Calculated properties

Q: What does r²SCAN+rVV10 give for C1b AuMnSb?
A: The highest magnetic moment on any atom is 4.33 μ_B, the μ_0M_s is 0.00 T, the unsigned degree of spin polarisation at EF is 0.00 % and the lowest energy among non-FM spin configurations, referenced to FM is -41.2 meV per magnetic atom.
As measured, it has an ordered moment of 4.2 μB (for Mn).

Task: estimate the r²SCAN+U+rVV10 result for the (100) MnCs₄Cl₆ surface (#128) (same facet, different termination) (remark: perhaps lowered by a distortion).
Answer: surface energy σ 0.20 J/m2

Task: estimate the r²SCAN+U+rVV10 result for CoBiYO₆ (#2).
Answer: theoretical density 6.71 g/cm³ and formation energy ΔEcp relative to the most competing phases 133 meV atom⁻¹

Task: estimate the r²SCAN+U result for CrLiB₂O₄F₂ (#15).
Answer: highest magnetic moment on any atom 2.40 μ_B, μ_0M_s 0.00 T and lowest energy among non-FM spin configurations, referenced to FM -29.4 meV per magnetic atom

Task: estimate the r2SCAN result for TiCN₂ (#13).
Answer: highest magnetic moment on any atom 0.70 μ_B, μ_0M_s 0.00 T, unsigned degree of spin polarisation at EF 0.00 % and lowest energy among non-FM spin configurations, referenced to FM -11 meV per magnetic atom

Task: estimate the r2SCAN result for GaFe₂MnN₄ (#121).
Answer: highest magnetic moment on any atom 3.16 μ_B, μ_0M_s 0.00 T, unsigned degree of spin polarisation at EF 0.00 % and lowest energy among non-FM spin configurations, referenced to FM -469 meV per magnetic atom

Q: What does r²SCAN+rVV10 give for Sn₄Pb₂CaBa₂ (#12)?
A: The bulk modulus B0 is 38 GPa.

Task: estimate the r2SCAN result for WGa₂CaTe₆ (#2).
Answer: theoretical density 5.75 g/cm³, formation energy ΔEcp relative to the most competing phases 68 meV atom⁻¹, atomization energy per atom 3.49 eV atom⁻¹ and density of states at the Fermi energy 0.04 per eV per atom

Task: estimate the r²SCAN+rVV10 result for Al₂WAs₄ (#194).
Answer: magnetization M 0.00 μB/atom

Task: estimate the r²SCAN+rVV10 result for CuTl₂LiSiTe₄ (#46).
Answer: theoretical density 6.37 g/cm³, formation energy ΔEcp relative to the most competing phases 42 meV atom⁻¹ and atomization energy per atom 3.14 eV atom⁻¹

Q: What does r2SCAN give for Sr4ScO5 (P-3m1)?
A: The formation energy per atom is -2.99 eV atom⁻¹.

Task: estimate the AFQMC on cohesion (with the RPA's size correction) result for yttrium dioxymonocyanamide (#164).
Answer: E_coh (AFQMC) 6.85 eV atom⁻¹ and correlation fraction of the cohesive energy (E_coh^corr/E_coh) 31 %

Q: What does r2SCAN give for Mn2BeAs2 (P42/nmc)?
A: The bulk modulus B0 is 65 GPa.

Q: What does r²SCAN+rVV10 give for MnP-type cobalt arsenide?
A: The highest magnetic moment on any atom is 0.36 μ_B, the μ_0M_s is 0.15 T, the unsigned degree of spin polarisation at EF is 49 % and the lowest energy among non-FM spin configurations, referenced to FM is 10.8 meV per magnetic atom.

Q: What does r²SCAN+rVV10 give for ScAs₃Se₆ (#146)?
A: The magnetization M is 0.00 μB/atom.

Q: What does r²SCAN+rVV10 give for Ag₃As₂ (#12)?
A: The magnetization M is 0.00 μB/atom.